| formula | space group | case | method | remark | result | measured |
|---|---|---|---|---|---|---|
| wurtzite gallium(III) arsenide(10-10) surface | No. 186 | 14.1 Å thick layer | bond-order (force field) | - | E_surf 0.94 J/m^2 | GaAs (F-43m): surface energy 0.76 J/m² ((110) face, fracture surface energy) |
| monoclinic Al4SiO8 | No. 12 | - | PBEsol | - | calculated widest gap in the density of states around EF 4.566 eV; calculated energy gap between occupied and unoccupied states 4.566 eV | Al4SiO8 (mullite, Pbam): band gap 7.7 eV (single crystal, 2:1-mullite) |
| monoclinic WMoTe4 | No. 12 | isolated sheet, 2 ML | rev-vdW-DF2 | - | EA 3.97 eV | - |
| 3R-molybdenum(IV) sulfide | - | isolated sheet, 3 ML | PBE+D3(BJ) | - | calculated minimum direct band gap 1.625 eV | - |
| trigonal InGa2As2Bi | No. 156 | - | PBE | - | a 4.273 Å; lattice parameter c 10.94 Å | - |
| monoclinic Sc3Al2N5(100) surface | No. 12 | 13.9 Å thick layer | vdW-DF-C09 | - | ionisation energy 4.54 eV | - |
| Zn3Ge | I4/mmm | (100) surface, 4.0 Å film | PBE | doubtful | density of electronic states g(E) within roughly 0.2 eV on either side of the Fermi level 0.522 states/eV per atom | - |
| ScInN2 | R-3m | (10-10) surface, 4.7 Å film | PBE | - | average nearest-neighbor distance ⟨dNN⟩ 2.094 Å; vertical distance between the film's topmost and bottommost nuclei 3.627 Å; shortest interatomic distance d_min 1.992 Å | - |
| cubic BaSr3S4 | No. 221 | - | LDA | doubtful: it includes the strain energy of another functional's geometry | mixing energy relative to SrS and BaS in the Fm-3m structure 29.10 meV atom⁻¹ | - |
| TiO | P63/mmc | - | PBEsol | - | a 2.747 Å; lattice parameter c 5.722 Å | - |
| NaCl-type tin(II) sulfide | - | - | PET-MAD-S 1.6 (machine-learned potential) | - | volume per atom 24.7 A^3/atom | volume 24.39 Å³/atom (diffraction) |
| tetragonal BTaO4(110) surface | No. 141 | 8.8 Å thick layer | HSE06@PBE | - | calculated minimum direct band gap 5.328 eV | - |